Q: What does LDA+U give for CrAgS2 (space group P-3m1, trigonal)?
A: The magnetization M is 0.75 μB per atom.

Q: What does LDA give for RbCsCl8 (space group Pc, monoclinic) (remark: doubtful)?
A: The harmonic average of the effective mass of holes over crystal directions is 5.720 m_0.

Q: What does r2SCAN give for ZnMgO2 (space group C2/m, monoclinic) (+1% strain applied along the [010] axis)?
A: The computed minimum direct energy gap is 2.688 eV.
Experiment gives ZnMgO2 (alloy, P63mc) a band gap of 4.5 eV (film).

Q: What does PBE give for Hg2AuBi (space group F-43m) (at 1.5 GPa)?
A: The cell volume per atom is 24.1 Å^3/atom.